DFT results

Calculations on SrSc₄O₆ (strontium scandium oxide) (Cmcm) with DFT-r2SCAN yield a ρλ product of 23.5 10⁻¹⁶ Ω m², a ρ0λ along the optimal transport axis of 16.9 10⁻¹⁶ Ω m², a ρλ along the worst axis of 102.7 10⁻¹⁶ Ω m² and a spin polarization of the current (negative for minority spin) of 0.00 %.

With DFT-r2SCAN, we obtain for a (110)-oriented surface of LaTh₂CuAs₄ (lanthanum thorium copper arsenide) (I4̄2d) a surface energy σ of 1.08 J m⁻².

With Boltzmann equation in r²SCAN, we obtain for CaHfNi2Sb2 (P-4m2) (temperature: 300) a directionally averaged lattice contribution to the thermal conductivity at 300 K (DFT, r2SCAN) of 5.8 W m⁻¹ K⁻¹, a κ_lat along the lowest-conductivity axis (T = 300 K, BTE, r²SCAN) of 5.03 W m⁻¹ K⁻¹, a κL,max/κL,min at 300 K (r2SCAN, BTE) of 1.23, an average frequency-normalised phonon linewidth at 300 K (Boltzmann transport, r2SCAN) of 0.88 % and a coherence fraction κC/(κP + κC) at 300 K from r2SCAN BTE calculations of 1.31 %.

Calculations on Zn₃LaSrNaO₆ (P1) with Boltzmann equation in r²SCAN yield a coherence fraction κC/(κP + κC) at 300 K from r2SCAN BTE calculations of 23.18 %, a κL,max/κL,min at 300 K (r2SCAN, BTE) of 1.32, a κ_lat along the lowest-conductivity axis (T = 300 K, BTE, r²SCAN) of 1.56 W m⁻¹ K⁻¹, a mode-averaged phonon linewidth normalized by frequency at 300 K with the r2SCAN meta-GGA of 5.2 % and a directionally averaged lattice contribution to the thermal conductivity at 300 K (DFT, r2SCAN) of 1.76 W m⁻¹ K⁻¹.

With DFT-r2SCAN, we obtain for intermetallic LuHfAu₄ (P4/mmm) a shear modulus of 57 GPa and a modulus of elasticity of 152 GPa.

When Al2O3 (R-3c) is measured, the band gap is 9.0 eV. When Al2O3 (phase not stated) is measured, the density is 3.98 g/cm³ (single crystal, whisker). With DFT-HSE06, we obtain for bixbyite Al₂O₃ (Ia3̄) a calculated smallest direct band-gap energy Eg,dir of 7.40 eV, a density of 3.88 g/cc and a decomposition energy (negative if stable) of 37 meV atom⁻¹.

Calculations on intermetallic LiCoCu₂ (P6̄m2) with DFT-r2SCAN yield an E_form of 0.10 eV/atom.

With DFT-PBEsol, we obtain for Sc₈N₇ (scandium nitride) (Fm3̄m) a resistivity ρ at 300 K of 19.7 micro-ohm cm.

Measurements on Co0.75Mn0.25 (alloy, Fm-3m) find an ordered moment of 0.6 μB (for Co, average moment) and a saturation moment per atom of 0.5 μB (magnetisation). With DFT-r2SCAN, we obtain for intermetallic MnCo₃ (Fm3̄m) a largest local moment of 3.36 μ_B, a volume magnetization μ0M of 2.30 T, an absolute DOS spin polarization at EF of 55 % and a min(E_non-FM) − EFM of 218 meV per magnetic atom.

Calculations on Zn₂AuInTe₄ (zinc gold indium telluride) (I4̄) with DFT-r2SCAN yield a shear modulus of 20 GPa and a modulus of elasticity of 54 GPa.

With DFT-r2SCAN, we obtain for intermetallic Gd₂MnAl₃ (P6₃/mmc) a net magnetization of 1.99 μ_B/atom.

With anisotropic Eliashberg theory in r²SCAN, we obtain for Nb₄Mo₂C₅ (niobium molybdenum carbide) (C2/m) (spin-orbit: if heavy) an anisotropic Eliashberg Tc (r2SCAN, with any spin-orbit correction) of 12.6 K.

With r²SCAN+U, we obtain for RbCuO (rubidium copper oxide) (I4/mmm) a shear modulus of 12 GPa and a modulus of elasticity of 32 GPa.

Calculations on Ti₂AlC (titanium aluminum carbide) (P4/nmm) with DFT-r2SCAN yield a r2SCAN square-wire resistivity ρ (w = 8 nm, T = 300 K, any SOC correction included) of 35.5 micro-ohm cm, a τ_Drude (300 K, r2SCAN, SOC-corrected where applicable) of 15.4 fs, a phonon contribution to the electrical resistivity at 77 K (Ziman formula) of 2.87 micro-ohm cm, a r2SCAN plasma energy including any spin-orbit correction of 3.28 eV, a temperature coefficient of the phonon-limited resistivity at 300 K (r2SCAN, with any spin-orbit correction) of 0.429 % per K and a resistivity anisotropy ρ_max/ρ_min (r2SCAN, with any spin-orbit correction) of 5.33.

Calculations on Co₃Sn₃Ge₃IrTe₆ (R3̄) (temperature: 300, bands: hse06, carriers: electrons, doping: 19) with AMSET without the carriers' screening of phonons (r²SCAN's bands fitted to HSE06's, with spin-orbit coupling) yield an electron mobility at 300 K (AMSET) of 56 cm²/Vs, a second-best-axis μn at 300 K computed with AMSET of 53 cm²/Vs, a ratio of POP to total scattering rate for electrons in the pristine crystal at T = 300 K of 93 %, an electron POP scattering rate at 300 K (undoped crystal) of 23.6 per ps, a μe (n = 10¹⁹ cm⁻³, 300 K, AMSET) of 39 cm²/Vs and an AMSET n-type conductivity at 300 K for n = 10¹⁹ cm⁻³ of 63 S/cm.

Calculations on Co₃Ge₂Sb (P6/mmm) with DFT-r2SCAN yield a shear modulus of 105 GPa and a modulus of elasticity of 262 GPa.

Calculations on Y2ZnAlSiAsO2 (R3m) with DFT-HSE06 yield a HSE06 conduction-band complexity factor of 6.2, a minimum eigenvalue of the electron effective mass tensor at the HSE06 level of 0.22 m₀, a me* (HSE06, heaviest direction) of 1.27 m₀, a minimum vertical separation between the two lowest conduction bands near the CBM (HSE06) of 0.67 eV, an assured electron Fermi-surface complexity factor Nv*K* at the HSE06 level of 6.2 and an assured conduction-band density of states effective mass at the HSE06 level of 1.05 m₀.

Calculations on Cs₂Te₃ (cesium telluride) (Cmc2₁) with r²SCAN+rVV10 yield a net magnetization of 0.00 μ_B/atom.

Calculations on the (114) surface of ZrNi2Al4Si (I4/mmm) (no spin) with r²SCAN+rVV10 yield a surface energy σ of 1.69 J m⁻².

Calculations on Nb₃As₂Te₂ (R3̄m) with DFT-r2SCAN yield a r2SCAN superconducting gap anisotropy on the Fermi surface of 66 %, a r2SCAN superconducting coherence length in the clean limit of 52 nm, a λL (clean limit, r2SCAN) of 105 nm, a λ⟨ω²⟩ (r2SCAN) of 190 meV² and an α²F-weighted log-average phonon energy from r2SCAN of 11.3 meV.

Calculations on In6S7 (P21/m) with DFT-r2SCAN yield a r2SCAN Boltzmann-transport lattice thermal conductivity κl along the best-conducting direction at 300 K of 1.03 W m⁻¹ K⁻¹.

Calculations on LaIn₃S₆ (lanthanum indium sulfide) (P2₁/m) with DFT-r2SCAN yield a r2SCAN Boltzmann-transport lattice thermal conductivity κl along the best-conducting direction at 300 K of 1.79 W m⁻¹ K⁻¹.

Experiment gives Ti2La2O7 (monoclinic perovskite, P21) a band gap of 3.8 eV. With DFT-r2SCAN, we obtain for pyrochlore Ti₂La₂O₇ a calculated smallest direct band-gap energy Eg,dir of 3.27 eV.

With r²SCAN+D4, we obtain for GeS (Cmc2₁) a net magnetization of 0.00 μ_B/atom.

With DFT-r2SCAN, we obtain for intermetallic Nb₆PtPb (Pm3̄) a density of 10.96 g/cc, a decomposition energy (negative if stable) of 90 meV atom⁻¹, a cohesive energy Ec of 6.05 eV/atom and a total density of states (TDOS) at EF of 1.49 per eV per atom.

Calculations on Zr4Zn3 (P6/mmm) with DFT-r2SCAN yield an E_form of -0.26 eV/atom.

Calculations on the (100) surface of MnScGaS4 (Pnma) with DFT-r2SCAN yield a VBM depth below vacuum of 6.26 eV.

With r²SCAN+rVV10, we obtain for CsGe₂I₅ (C2/m) (remark: without LO-TO splitting) a highest-frequency Γ mode without LO–TO splitting of 169 cm^-1.

Calculations on Re₂AgB₃ (rhenium silver boride) (P3̄m1) with r²SCAN+rVV10 yield a volume per atom of 10.9 Å3/atom.

With DFT-r2SCAN, we obtain for Be3As2 (Ia-3) an E_form of -0.14 eV/atom.

Calculations on Ni₂Be₂Si (nickel beryllium silicide) (P3m1) with DFT-r2SCAN yield an E_form of -0.38 eV/atom.

With DFT-r2SCAN, we obtain for the intermetallic Mn₂Co₄AlSn (101̄0) surface (R3̄m) a surface energy σ of 2.22 J m⁻².